First-principles data

Compound; Space group; System; Theory; Remark; Result; experimental value
BaGeF4; Amm2; -; HISS; -; theoretical energy band gap 5.63 eV; -
chalcostibite CuSbS2; -; -; TPSSh; -; theoretical minimum direct energy gap 1.513 eV; smallest direct gap = 1.45 eV (powder, diffuse reflectance)
MnSi2; P6422; -; optPBE-vdW; -; enthalpy of formation -0.14 eV atom⁻¹; -
ScSe; F-43m; -; SevenNet-0 (machine-learned potential); -; relative total energy (P63/mmc phase taken as zero) 395.9 meV/atom; -
CdAl4Sb4S; R3m; -; PET-OMat-S (machine-learned potential); without LO-TO splitting; highest Γ-point phonon frequency 419 1/cm; -
Zr2PdAl3; R-3m; -; optB88-vdW; -; DOS within ~0.2 eV of E_F 1.041 states/eV per atom; -
FrOsF6; R-3m; -; DFT-PBEsol; -; "Voigt–Reuss–Hill shear modulus 5.11 GPa; VRH-averaged elastic modulus E 13.47 GPa; elastic stiffness coefficient c11 22.87 GPa; elastic stiffness coefficient c12 9.37 GPa; elastic stiffness coefficient c13 5.38 GPa; elastic stiffness coefficient c33 24.89 GPa"; -
FePt2Ni; C2/m; -; HISS; doubtful: it relaxed to a cell whose proportions differ from the given one's by over 8%; magnetic moment per atom 1.36 μB/atom; -
Pt; Fm-3m; -; WC; -; "DOS within ~0.2 eV of E_F 1.785 states/eV per atom; average v_F 4.388 10⁵ m/s"; -
CsRb2Ir3Se6; Cm; in the unit cell of CsRb2Ir3S6; MACE-MPA-0 (machine-learned potential); without LO-TO splitting; highest Γ-point phonon frequency 235 1/cm; -
Be2Hg4TeSe5; Cm; -; DFT-HSE06; -; cell volume per atom 25.4 Å3/atom; -
Mg2Pb2SSe3; P3m1; -; SCAN; -; enthalpy of formation -0.90 eV atom⁻¹; -
ZrTaAlC; Cm; -; PET-MAD-S 1.6 (machine-learned potential); -; enthalpy of formation -0.65 eV atom⁻¹; -
Na2Mg2PAs; P4mm; -; DFT-PBEsol; -; m_e* 0.15 m₀; -
Ca2SF2; I4/mmm; -; HSE06+BSE; -; "binding energy of the first direct exciton 0.663 eV; optical gap (lowest bright exciton) 3.956 eV; index of refraction at 589 nm (excitons included) 2.142"; -
NaLuAs2O7; C2; -; optB88-vdW; doubtful: it includes the strain energy of another functional's geometry; enthalpy of formation -2.13 eV atom⁻¹; -
Ce2N2Se; P-3m1; -1% isotropic strain within the (0001) plane; PET-OMat-S (machine-learned potential); -; "strain energy 2.467 meV/atom; mean in-plane stress σ_∥ (positive = tensile) -2.127 GPa"; -
In2AlP2Sb; P3m1; on the lattice of In2AlP2As; DFT-HSE06; -; theoretical minimum direct energy gap 1.340 eV; -
KAgF2; P63/mmc; +3% biaxial strain in the (11-20) plane; DFT-HSE06; -; theoretical energy band gap 3.58 eV; -
KBaV2O6; Fm-3m; -; PET-OMat-S (machine-learned potential); -; cell volume per atom 12.1 Å3/atom; -
SnSSe; I212121; on the lattice of GeSSe; DFT (LDA); doubtful: it relaxed to a cell whose proportions differ from the given one's by over 8%; theoretical minimum direct energy gap 0.917 eV; -
Sr2N2Cl; C2/c; -2% isotropic strain within the (001) plane; DFT-PBEsol; -; lowest optical phonon frequency at Γ (imaginary shown as negative) 83.06 1/cm; -
WNi3Cu2; P4/mmm; -; DFT-r2SCAN; -; ρ(300 K) 13.9 μΩ cm; -
TaNbCu3Ag3; P4mm; -; PET-OMAD-S (machine-learned potential); -; lowest optical phonon frequency at Γ (imaginary shown as negative) 45.04 1/cm; -